* HfTi6N7 in C2/m, No. 12: GFN1-xTB (tight binding) V/N 9.3 Å3/atom
* NaV2O5 in Pmmn: PET-OMat-S (machine-learned potential) V/N 13.2 Å3/atom [measured: volume 12.12 Å³/atom (diffraction)]
* CdMn5Se6 in C2/m, No. 12: DFT-PBE (remark: not the ground state) V/N 20.3 Å3/atom
* SnSi3 in P3m1, No. 156: DFT-PBEsol V/N 23.1 Å3/atom
* Sn2BrI3 in P3m1, No. 156: SevenNet-l3i5+D3(BJ) (machine-learned potential) V/N 38.6 Å3/atom
* SnWO5 in I4mm, No. 107: DFT (r2SCAN) V/N 18.6 Å3/atom
* indium metal in I-43d, No. 220, (001) biaxial strain, ε = -1%: PET-OMAD-S (machine-learned potential) V/N 25.5 Å3/atom [measured: unstrained In (I4/mmm): volume 25.49 Å³/atom (diffraction)]
* cubic cadmium(II) sulfide in F-43m, No. 216: MS2 V/N 25.3 Å3/atom [measured: volume 24.81 Å³/atom (diffraction)]
* Ba2HfRuO6 in Fm-3m, No. 225: DFT (r2SCAN) V/N 13.6 Å3/atom
* Sr3P4 in Fdd2: DFT-PBEsol V/N 25.1 Å3/atom [measured: volume 25.90 Å³/atom (diffraction)]
* WMo2 in C2/m, No. 12, (001) biaxial strain, ε = +2%: PET-OMAD-S (machine-learned potential) V/N 15.8 Å3/atom
* Ba2MnVO6 in Pmm2, No. 25, (001) biaxial strain, ε = -3%: DFT-PBEsol V/N 11.7 Å3/atom
* ErReNi4 in F-43m, No. 216: PET-OMat-S (machine-learned potential) V/N 13.5 Å3/atom
* GeSi4C5 in I-4, No. 82: DFT-PBEsol V/N 10.6 Å3/atom
* MoSSe in P-3m1, No. 164, (0001) biaxial strain, ε = -4.5%: MACE-MPA-0+D3(BJ) (machine-learned potential) V/N 17.9 Å3/atom
* body-centered cubic nickel: CHGNet 0.3.0 (machine-learned potential) V/N 10.8 Å3/atom [measured: Ni (Fm-3m): volume 10.94 Å³/atom (293 K, diffraction)]
* cubic pyrochlore calcium pyrotantalate: DFT-PBEsol V/N 12.8 Å3/atom [measured: volume 12.67 Å³/atom (diffraction)]
* Li2Si2O5 in Ccc2, +1% biaxial strain in the (001) plane: rigid-ion Morse (force field) V/N 11.7 Å3/atom [measured: unstrained Li2Si2O5 (Ccc2): volume 11.23 Å³/atom (293 K, diffraction)]
* RhCo in R-3m, No. 166: PET-OMat-S (machine-learned potential) V/N 12.7 Å3/atom
* Si8CGe7 in C2, No. 5, (001) biaxial strain, ε = +1.5%: GFN1-xTB (tight binding) V/N 21.5 Å3/atom
* Pb2ZrHfSe6 in Cm, No. 8: DFT-PBE V/N 33.9 Å3/atom
* Mn2Al2PbSi in P4mm, No. 99, ↑↓↑↓ spin stacking of (001) planes: DFT (LDA) V/N 15.4 Å3/atom
* YSiGeNbSe8 in I-4m2, No. 119: DFT-PBE V/N 26.5 Å3/atom
* AuAg2Sb3 in Fmm2, No. 42: DFT-PBE V/N 23.1 Å3/atom
* InAlPSb in Pmm2, No. 25, (010) biaxial strain, ε = +1.5%: SevenNet-l3i5+D3(BJ) (machine-learned potential) V/N 27.6 Å3/atom
* HfZr3Se8 in Pmmm, No. 47: DFT-PBE V/N 23.6 Å3/atom
* La2IrIn8 in P4/mmm, +3.6% biaxial strain in the (001) plane: DFT-PBEsol V/N 25.3 Å3/atom [measured: unstrained La2IrIn8 (P4/mmm): volume 24.79 Å³/atom (293 K, diffraction)]
* InGaP2 in Pmn21, +1% uniaxial strain along [100]: DFT-PBEsol V/N 22.7 Å3/atom
* Sb7Br3 in C2/m: PBE+D3(BJ) V/N 30.0 Å3/atom
* Ba2ZrSnO6 in Fm-3m, No. 225: DFT (r2SCAN) V/N 14.5 Å3/atom
* B4 magnesia, (11-20) biaxial strain, ε = +1%: PET-OMat-S (machine-learned potential) V/N 12.3 Å3/atom [measured: unstrained MgO (Fm-3m): volume 9.35 Å³/atom (300 K, diffraction)]
* AlBAsSb in R3m, at 1 GPa: DFT-PBEsol V/N 18.7 Å3/atom